Computed values

Q: What does evGW0@r2SCAN give for Cu2MnSiS3Se in Cm (in the Cu2CdSiS3Se lattice)?
A: The calculated E_g is 2.04 eV.

Q: What does r2SCAN give for Ba5Se4Te in I4/m?
A: The cell volume per atom is 38.2 Å3/atom.

Task: estimate the PBEsol result for MgHg5SeTe5 in P3m1 (uniaxial [1-100] strain of -2.25%).
Answer: calculated E_g 0.00 eV

Q: What does r2SCAN+rVV10 give for SrCaSCl2 in P2/m?
A: The CBM effective mass is 0.70 m₀.

Task: estimate the HSE06 result for Ge2Bi2S2Te3 in R3m (+0.8% equibiaxial strain in (0001)).
Answer: calculated minimum vertical band gap 0.977 eV

Task: estimate the PBEsol result for Fe7Ni2 in P-3m1 (+1.2% equibiaxial strain in (0001)).
Answer: cell volume per atom 11.3 Å3/atom

Q: What does r2SCAN+D3(BJ) give for CO2-III in Cmce (remark: doubtful: two programs disagree under rVV10)?
A: The cell volume per atom is 13.9 Å3/atom.
As measured, CO2 (Pa-3) has a volume of 14.82 Å³/atom (150 K, diffraction).

Q: What does rVV10 give for C13H9BrN2O2S in P21/c (remark: doubtful)?
A: The harmonic mean of the directional hole effective masses is 5.831 m₀.